1. Mg3S4Zn (No. 221), ε_biax = -1.5% in the (001) plane: RPBE (remark: doubtful) lowest zone-center optical phonon frequency (negative if imaginary) -58.00 cm^-1
2. AlGaN2 (No. 156), ε_biax = -0.75% in the (11-20) plane: DFT (LDA) average volume per atom 10.6 Å³/atom
3. O6Si2Ti (No. 5): DFT-PBE ρ 2.399 g/cm^3, avg. NN distance r_NN 1.653 Å, lattice parameter a 9.480 Å, lattice parameter b 5.059 Å, lattice constant c 5.775 Å, β (conventional cell) 91.16 degrees
4. As8Te9 (R-3m): PBE+D3(BJ) ρ 6.535 g/cm^3, avg. NN distance r_NN 2.827 Å, lattice parameter a 4.025 Å, lattice constant c 94.95 Å, d_avg (As site to first-shell neighbours) 2.856 Å
5. Ir2RuSi6 (No. 164): DFT-PBEsol ΔH_f -0.48 eV/atom
6. PZT 50/50 (No. 99): DFT-PBEsol hole conductivity effective mass (directional harmonic mean) 0.522 m0
7. C2N5Ti6V (No. 160), ε_biax = +1% in the (0001) plane: DFT-PBE average DOS within approximately ±0.4 eV of the Fermi level 0.398 states/eV per atom
8. As2Ge2Te5 (No. 164), ε_biax = +1.6% in the (0001) plane: rev-vdW-DF2 (remark: doubtful: the gap is so narrow that the bands may be inverted) electron effective mass 0.07 m0
9. TiZn (No. 166): DFT-PBE ΔH_f -0.04 eV/atom
10. N8PbSi5 (No. 6): PBE0@PBE computed E_gap 3.51 eV
11. Si3Sn (No. 160), +1.5% [11-20] uniaxial strain, lateral dimensions fixed: AM05 (remark: doubtful: so small a gap may close between the k-points) computed E_gap 0.08 eV
12. Cd2SSe (No. 156), ε_biax = +0.5% in the (0001) plane: optB88-vdW (remark: doubtful: the differences between the cells may be largely numerical noise or rounding) hole conductivity effective mass (directional harmonic mean) 0.227 m0
13. rock-salt silicon carbide: DFT-PBE bulk modulus 245 GPa [measured: SiC (phase not stated): bulk modulus 217 GPa (ceramic, hot-pressed)]
14. CaMoO6Sr2 (No. 225), at 4 GPa: hybrid DFT (HSE06) computed lowest direct bandgap 3.548 eV [measured: CaMoO6Sr2 (P21/c) at ambient pressure: optical gap 2.7 eV (at room temperature, from the onset of optical absorption)]
15. CoFeRuSi (No. 216): DFT-PBEsol average DOS within approximately ±0.2 eV of the Fermi level 0.538 states/eV per atom, ⟨v_F⟩ 3.000 10⁵ m/s, spin polarization P close to the Fermi level -40.78 %, highest spin magnetic moment among all atomic sites 2.773 μ_B
16. Mn2TeO6 (P42/mnm), -3% uniaxial strain along [110]: DFT-PBEsol average volume per atom 10.3 Å³/atom
17. PdPtSi2 (No. 11), -1.5% [100] uniaxial strain, lateral dimensions fixed: DFT-PBEsol avg. NN distance r_NN 2.415 Å, minimum distance from Pt to its nearest neighbors 2.421 Å, longest Pt–neighbour distance in the first coordination sphere 2.904 Å
18. ClGa2N (No. 31): rev-vdW-DF2 average volume per atom 17.8 Å³/atom
19. AgSTeY (No. 25), ε_biax = -2% in the (001) plane: DFT (r2SCAN) computed lowest direct bandgap 0.808 eV
20. GeSi3 (No. 115), under biaxial strain of +3.6% in the (100) plane, other dimensions fixed: PET-OMAD-S (machine-learned potential) (remark: without LO-TO splitting) highest optical phonon frequency at Γ 452 cm^-1 [measured: Si0.75Ge0.25 (diamond-type random alloy, Fd-3m): highest zone-centre phonon 502 cm⁻¹ (film, 300 K, Raman scattering)]
21. Cs2FeGaS4 (No. 5), ε_biax = -1.5% in the (001) plane: DFT (r2SCAN) highest spin magnetic moment among all atomic sites 3.622 μ_B
22. Al4PAs2Sb (P3m1): DFT-PBE ΔH_f -0.39 eV/atom
23. NbO9Sr3Ti2 (No. 123): LAK (remark: doubtful: it includes the strain energy of another functional's geometry) ΔH_f -3.41 eV/atom
24. C2Hf4N3Zr (No. 44), ε_biax = -1.5% in the (001) plane: DFT-PBE lattice parameter a 3.203 Å, lattice parameter b 4.519 Å, lattice constant c 16.39 Å, ρ 12.19 g/cm^3, avg. NN distance r_NN 2.254 Å, minimum distance from N to its nearest neighbors 2.246 Å